Simulation summary

* Bi3SbSTe5 [Cm]: rVV10 lattice parameter a 7.624 Å, unit-cell parameter b 4.402 Å, c 20.36 Å
* vacancy-ordered double perovskite rubidium hexaiodotellurate [P4/mnc]: DFT-HSE06 computed maximum gap around the Fermi energy 2.208 eV, computed gap between the highest occupied and lowest unoccupied levels 2.208 eV; vs experiment: optical gap 1.43 eV (optical)
* RuFeRhGa [F-43m]: DFT-r2SCAN mean density of states in a window of roughly ±0.2 eV centred on EF 0.435 states/eV per atom, Fermi-surface average of vF 4.416 10⁵ m/s, spin polarization near the Fermi level 59.78 %, Hill-averaged shear modulus GH 111.8 GPa, E_Hill 288.4 GPa, elastic stiffness coefficient c11 341.7 GPa
* BaIrGe3 [I4mm], Pb_Ge defect (4-fold site), 1 of 15 replaced: DFT-HSE06 ΔE_sub 0.7 eV
* In6AlP5Sb2 [P1], neutral P_i defect, 28 atoms per supercell, pure elements as reference: DFT-PBEsol (remark: doubtful) defect formation energy 1.8 eV
* Mo2Br7Cl [Cm]: PBEsol+DMFT largest local d moment surviving at long times in the paramagnet 0.783 μ_B, largest instantaneous d-shell moment m_inst 1.871 μ_B, quasiparticle mass enhancement 1.631
* Na5NpO6 [C2/m], neutral V_O defect (site 2 of 2), 36 atoms per supercell, pure elements as reference: DFT-PBEsol defect formation energy 3.3 eV
* Zr8C3N5 [Cm], neutral C vacancy (site 3 of 3), 48-atom cell: DFT (LDA) mean density of states in a window of roughly ±0.4 eV centred on EF 0.274 states/eV per atom
* Cu2CdGeSTe3 [Cm], (010) facet, thickness t = 8.4 Å: DFT-HSE06 valence band maximum below the vacuum level 5.6 eV
* Cd5Se4Te [I-4], (100) surface, 9.7 Å film: DFT-HSE06 computed direct band gap 1.839 eV; vs experiment: CdSe0.8Te0.2 (alloy, P63mc): band gap 1.56 eV (film, optical absorption)
* CeAgAs2 [P4/nmm], (100) surface, 6.1 Å film: optPBE-vdW work function Φ 4.1 eV
* Mg4SnTe2Se3 [Cm]: DFT-HSE06 (remark: doubtful: the cell and its end members may not have kept one structure) E_mix (ref. Mg4SnTe5 and Mg4SnSe5, both Imm2) -2.265 meV/atom
* WGa4 [Im-3m], neutral W-on-Ga antisite, 25-atom cell, W-rich: DFT-PBEsol defect formation energy 4.5 eV
* ordered Ga2.5Al1.5N3As [P3m1], neutral V_As defect (next to 4 Ga), 48-atom simulation cell: DFT-r2SCAN mean density of states in a window of roughly ±0.4 eV centred on EF 0.079 states/eV per atom
* Lu3ScNb4Si4 [I4mm]: DFT-r2SCAN formation energy -0.7 eV atom⁻¹
* BaLaZn2Si2 [P-3m1], (11-20) facet, thickness t = 4.2 Å: MACE-MPA-0 (machine-learned potential) E_surf 0.9 J m⁻²
* Ta5Pd [Cmmm], (100) facet, thickness t = 4.6 Å: EAM (force field) E_surf 1.8 J m⁻²
* Sr8Ca [I4/mmm]: TASK computed bandgap 0.0 eV
* Sr2TiPbO6 [P21/c], F_O defect (site 2 of 3), 1 of 24 replaced: DFT-r2SCAN lattice parameter a 5.746 Å, unit-cell parameter b 5.785 Å, c 9.924 Å, mean dopant–neighbour distance over the 2 closest atoms 2.234 Å, atomic volume change ΔΩ/Ω0 1.755 %
* MnFe3Ni3 [R3m]: PET-OMat-S (machine-learned potential) formation energy 0.0 eV atom⁻¹
* Mg14YSc [P4/mmm], neutral O_i defect, 64 atoms per supercell, pure elements as reference: DFT-r2SCAN defect formation energy -4.7 eV
* Mg3Hf2TaN6 [C2/m], neutral Hf_Mg defect (site 1 of 2), 36 atoms per supercell, pure elements as reference: PET-OMAD-S (machine-learned potential) defect formation energy -1.5 eV
* TiMo3 [Immm]: DFT-r2SCAN cell volume per atom 16 Å3/atom
* hexagonal close-packed tin: LDA (VWN) computed bandgap 0.0 eV; vs experiment: Sn (α): band gap 0.0 eV (300 K, direct)